Simulation summary

CuAg6Bi2 (P-62m, hexagonal) by SG4 => formation energy 0.1 eV per atom
LaAgF4 (P4/mmm) by DD-r2SCANH => calculated band gap 6.9 eV
ordered GaAlTe2.5Se0.5 (P1, triclinic) by PET-OMat-S (machine-learned potential) => formation energy -0.4 eV per atom
ordered CaSe0.25Te0.75 (Cmmm, orthorhombic) by r2SCAN meta-GGA => bulk modulus 42 GPa
Cu2SiSe3 (Cc, monoclinic), under biaxial strain of -2.4% in the (010) plane, other dimensions fixed by r2SCAN meta-GGA => electron effective mass 0.14 electron masses
theta-Al2O3 (C2/m, monoclinic) by HSE06 hybrid DFT => calculated band gap 6.6 eV; vs observed: band gap 7.4 eV (θ)
Cu2ZnGeSTe3 (Amm2, orthorhombic) by WC => density of states within about 0.4 eV of the Fermi level 0.373 states/eV per atom
CoCuAl2 (P4/mmm, tetragonal), with the lattice vectors of RuCuAl2 by PET-OMat-S (machine-learned potential) => lowest optical phonon at the zone centre (negative if imaginary) 131.2 cm⁻¹
Sc2In3AlN6 (P3m1, trigonal) by GW (G0W0@r2SCAN) => calculated band gap 2.1 eV
MnFe5Pd2 (Pmmm, orthorhombic), -1% biaxial strain parallel to (001) by DFT (PBEsol) => volume 13 Å³ per atom
ordered Hf1.5Ti1.5Ru2Ir (P4/mmm, tetragonal) by SevenNet-l3i5 (machine-learned potential) => formation energy -0.8 eV per atom
beta-WB (Cmcm, orthorhombic), +2.4% biaxial strain parallel to (001) by N12 => volume 11 Å³ per atom; vs observed: unstrained WB (I41/amd): volume 10.27 Å³/atom (diffraction)